DFT results

coesite (silica) | r2SCAN meta-GGA | r.m.s. amplitude of vibration of silicon parallel to the a axis at 298 K: 0.068 Å | square root of the b-axis mean-square displacement of Si at 298 K: 0.065 Å | 298 K rms displacement ⟨u_c²⟩^(1/2) of silicon atoms: 0.070 Å | r.m.s. amplitude of vibration of oxygen parallel to the a axis at 298 K: 0.094 Å | square root of the b-axis mean-square displacement of O at 298 K: 0.091 Å | 298 K rms displacement ⟨u_c²⟩^(1/2) of oxygen atoms: 0.095 Å
HoPtSn in P6̄2m | r2SCAN meta-GGA | Ho RMS displacement per axis at 0 K: 0.034 Å | Pt RMS displacement per axis at 0 K: 0.033 Å | Sn RMS displacement per axis at 0 K: 0.034 Å
CrMnAs in P4/nmm | r2SCAN meta-GGA | Δa/a0 in percent at a ΔV/V0 of 1%: 0.42 | per cent change in c-axis length for a unit-cell volume change of 1 per cent: 0.15
Ba₃Al₂N₄ in Pnna, T = 300 K | r2SCAN meta-GGA | cubic anharmonic force as a percentage of the harmonic force at classical thermal displacements: 15 | 100 × τ_4ph⁻¹/τ_total⁻¹ for heat-carrying modes: 6 | Wigner coherence term as a percentage of total κL: 16
Y₄IrIn in F4̄3m | r2SCAN meta-GGA | wavenumber shift per unit pressure of the highest-lying mode: 4.2 cm-1/GPa | γi of the highest-frequency mode: 1.51 | γ_min for phonon modes with ω ≥ 50 cm-1: 0.1 | incompressibility: 68 GPa
wurtzite-stannite Li₂CdGeS₄ | r2SCAN meta-GGA | average frequency weighted by the Li partial VDOS: 336 1/cm | average frequency weighted by the Cd partial VDOS: 95 1/cm | average frequency weighted by the Ge partial VDOS: 212 1/cm | average frequency weighted by the S partial VDOS: 243 1/cm
Gd₆WO₁₂ in R3̄ | r2SCAN meta-GGA | highest phonon frequency ω_max: 786 1/cm | average phonon frequency: 311 1/cm | Debye characteristic temperature from the first moment of the phonon spectrum: 597 K | widest gap in the phonon density of states: 111 1/cm | ZPE: 57.9 meV/atom | constant-volume specific heat (Cv, 298 K): 0.290 J/g·K
silver tetrachloroaurate (AgAuCl₄) in C2/c | r2SCAN+rVV10 | average volume per atom: 24.0 A^3/atom; vs experiment: volume = 24.88 Å³/atom (diffraction)
Y₂BeO₄ in Pnma, electrons in the conduction band | HSE06+SOC | 300 K Seebeck coefficient when doped to 1e+18 carriers per cubic centimeter: -410 uV/K | 300 K Seebeck coefficient when doped to 1e+19 carriers per cubic centimeter: -219 uV/K | 300 K Seebeck coefficient when doped to 1e+20 carriers per cubic centimeter: -72 uV/K
ZnCrTeO₆ in P3̄1c | r2SCAN meta-GGA | F_vib(50 K): 74 meV/atom | F_vib(100 K): 72 meV/atom | F_vib(200 K): 65 meV/atom | F_vib(298 K): 50 meV/atom | F_vib(600 K): -28 meV/atom | F_vib(1000 K): -186 meV/atom
tungsten trioxide (WO₃) in P2₁/c | r2SCAN meta-GGA | Fröhlich α (electrons): 1.74 | e⁻ polaron binding energy: 137 meV | effective longitudinal optical phonon frequency: 78 meV
VO(PO4) in P4/n, at 300 K | r2SCAN+rVV10 | intragrain lattice thermal conductivity along a for a grain size of 100 nm: 11 W/(m·K) | b-axis lattice thermal conductivity of a single 100 nm grain: 11 W/(m·K) | lattice thermal conductivity κL of an individual 100 nm crystallite along the c axis: 2.1 W/(m·K)
CdZnO2 in Pmn21, holes | HSE06+SOC | 900 K Seebeck coefficient when doped to 1e+18 carriers per cubic centimeter: 805 uV/K | 900 K Seebeck coefficient when doped to 1e+19 carriers per cubic centimeter: 608 uV/K | 900 K Seebeck coefficient when doped to 1e+20 carriers per cubic centimeter: 410 uV/K | 900 K Seebeck coefficient when doped to 1e+21 carriers per cubic centimeter: 218 uV/K
ZnAl₂Te₂Se₂ in C2, T = 600 K | r2SCAN+rVV10 | intragrain lattice thermal conductivity along a for a grain size of 100 nm: 2.4 W/(m·K) | b-axis lattice thermal conductivity of a single 100 nm grain: 2.1 W/(m·K) | lattice thermal conductivity κL of an individual 100 nm crystallite along the c axis: 2.2 W/(m·K)
Li₄TaNb₃O₁₂ in R3 | r2SCAN meta-GGA | direction-averaged coefficient of linear thermal expansion (CLTE) at 300 K: 12.2 ×10⁻⁶ K⁻¹ | mean coefficient of linear thermal expansion from 300 to 1000 K: 14.2 ×10⁻⁶ K⁻¹ | direction-averaged linear thermal expansivity at 300 K from a full quasi-harmonic calculation: 13.0 ×10⁻⁶ K⁻¹ | Gruneisen constant at 300 K: 1.41 | thermal pressure coefficient γV at 300 K: 4.2 MPa/K | ZPE-induced relative change in equilibrium volume: 1.07 % of volume
Ca₃MoO₆ in C2/m, electrons in the conduction band | r2SCAN+SOC | 900 K Seebeck coefficient when doped to 1e+18 carriers per cubic centimeter: -768 uV/K | 900 K Seebeck coefficient when doped to 1e+19 carriers per cubic centimeter: -570 uV/K | 900 K Seebeck coefficient when doped to 1e+20 carriers per cubic centimeter: -373 uV/K | 900 K Seebeck coefficient when doped to 1e+21 carriers per cubic centimeter: -187 uV/K
SrPdTeO₆ in P312, T = 600 K | r2SCAN meta-GGA | median speed of the phonons responsible for heat conduction along the hardest heat-flow direction: 1.6 km/s | τ_median of heat carriers along the axis of smallest κ: 6.9 ps
Ca₂BiScO₆ in P2₁/c | r2SCAN meta-GGA | average volume per atom: 12.8 A^3/atom
Li₂B₃O₄F₃ in P2₁2₁2₁ | r2SCAN meta-GGA | refractive index for light polarized along the a axis: 1.373 | n (E ∥ b): 1.450 | refractive index for light polarized along the c axis: 1.436
Al₂SiTe in I4̄2d | r2SCAN+rVV10 and r2SCAN | strongest IR peak position: 450 1/cm | integrated IR intensity (strongest peak): 374 km/mol | infrared intensity sum: 1385 km/mol | ωLO,max: 489 1/cm
Ca₄VF₁₀ in C2/m | r2SCAN+U | mean on-site force constant Φii of Ca: 143 N/m | mean on-site force constant Φii of V: 160 N/m | mean on-site force constant Φii of F: 94 N/m
BiB₂O₄(OH) in P3₁ | r2SCAN meta-GGA | elastic constant C15: -1.4 GPa
Cs₄Ni₃F₁₀ in Cmce | r2SCAN+U | mean on-site force constant Φii of Cs: 41 N/m | mean on-site force constant Φii of Ni: 231 N/m | mean on-site force constant Φii of F: 88 N/m
Cd3Se2S in Cc | HSE06+SOC | thermopower S (undoped, T = 900 K): -650 uV/K
BaSc2S4 in Cmcm, at 300 K | r2SCAN meta-GGA | cubic anharmonic force as a percentage of the harmonic force at classical thermal displacements: 18 | 100 × τ_4ph⁻¹/τ_total⁻¹ for heat-carrying modes: 7 | Wigner coherence term as a percentage of total κL: 8
MgPdTeO₆ in P3̄1c, electrons in the conduction band | r2SCAN+SOC | peak relaxation-time-normalized power factor at 300 K: 19 ×10¹⁰ W/(m K² s) | peak relaxation-time-normalized power factor at 600 K: 25 ×10¹⁰ W/(m K² s) | peak relaxation-time-normalized power factor at 900 K: 25 ×10¹⁰ W/(m K² s)
BaBi₂O₆ in P3̄1m | r2SCAN meta-GGA | rms displacement of O along one axis at 0 K: 6.3 pm | rms displacement of O along one axis at 300 K: 12.0 pm | rms displacement of Ba along one axis at 0 K: 4.1 pm | rms displacement of Ba along one axis at 300 K: 10.8 pm | rms displacement of Bi along one axis at 0 K: 3.1 pm | rms displacement of Bi along one axis at 300 K: 9.1 pm
AgAuTeS₃ in P2₁/m | r2SCAN meta-GGA | Ag RMS displacement per axis at 298 K: 0.156 Å | Au RMS displacement per axis at 298 K: 0.101 Å | Te RMS displacement per axis at 298 K: 0.115 Å | S RMS displacement per axis at 298 K: 0.114 Å
MgSnVF₆ in P3̄1c | r2SCAN+U | wavenumber shift per unit pressure of the highest-lying mode: 5.9 cm-1/GPa | γi of the highest-frequency mode: 0.81 | γ_min for phonon modes with ω ≥ 50 cm-1: -9.6 | incompressibility: 71 GPa
Cu3NbSeS3 in R3m | r2SCAN meta-GGA | mean on-site force constant Φii of Cu: 76 N/m | mean on-site force constant Φii of Nb: 408 N/m | mean on-site force constant Φii of Se: 142 N/m | mean on-site force constant Φii of S: 158 N/m
NiAuF in Pmn2₁, T = 300 K | r2SCAN meta-GGA | cubic anharmonic force as a percentage of the harmonic force at classical thermal displacements: 26 | 100 × τ_4ph⁻¹/τ_total⁻¹ for heat-carrying modes: 9 | Wigner coherence term as a percentage of total κL: 5
Zr3GaN in Cmcm | r2SCAN meta-GGA | plasma frequency along the a axis: 5.4 eV | ħω_p,b: 2.2 eV | Drude plasma energy ħω_p in the c direction: 3.2 eV